In the lab, unstrained AlN (P63mc) shows a volume of 10.43 Å³/atom (diffraction). PET-OMAD-S (machine-learned potential) predicts that AlN ((0001) in-plane biaxial strain of -1.2%) has an average volume per atom of 10.3 Å^3/atom.
PET-OMat-S+D3(BJ) (machine-learned potential) predicts that CdCl2-type CdBr2 has an average volume per atom of 29.2 Å^3/atom.
r²SCAN gives RuIrCuAl (P4mm) an average volume per atom of 13.1 Å^3/atom.
PET-OMAD-S (machine-learned potential) predicts that RuRh (P-3m1) has an average volume per atom of 13.4 Å^3/atom.
When unstrained Pt2Ga3 (P-3m1) is measured, the volume is 15.95 Å³/atom (diffraction). PBEsol gives Pt2Ga3 (P-3m1) ((0001) in-plane biaxial strain of -0.75%) an average volume per atom of 16.2 Å^3/atom.
As measured, AgBr (Fm-3m) has a volume of 24.04 Å³/atom (diffraction). PET-OMAD-S (machine-learned potential) predicts that B1 AgBr has an average volume per atom of 22.9 Å^3/atom.
PET-OMAD-S (machine-learned potential) predicts that Ta2Si (I4/mcm) (under 12 GPa) has an average volume per atom of 15.0 Å^3/atom.
Experimentally, unstrained Pt (Fm-3m) has a volume of 15.08 Å³/atom (diffraction). LDA predicts that Pt (Fm-3m) (-2.4% uniaxial strain along [110]) has an average volume per atom of 14.6 Å^3/atom.
In the lab, Na (Im-3m) shows a volume of 39.49 Å³/atom (293 K, diffraction). r²SCAN gives Na (Im-3m) an average volume per atom of 37.7 Å^3/atom.
Experiment gives BaCu2S2 (Pnma) a volume of 19.67 Å³/atom (diffraction). MACE-MPA-0 (machine-learned potential) predicts that BaCu2S2 (I4/mmm) has an average volume per atom of 19.8 Å^3/atom.
In the lab, LuNi2 (Fd-3m) shows a volume of 14.81 Å³/atom (diffraction). PBEsol gives LuNi2 Laves phase (Fd-3m) an average volume per atom of 14.1 Å^3/atom.
As measured, unstrained YB2 (P6/mmm) has a volume of 12.12 Å³/atom (diffraction). PBEsol predicts that AlB2-type YB2 ((10-10) in-plane biaxial strain of -1.5%) has an average volume per atom of 11.5 Å^3/atom.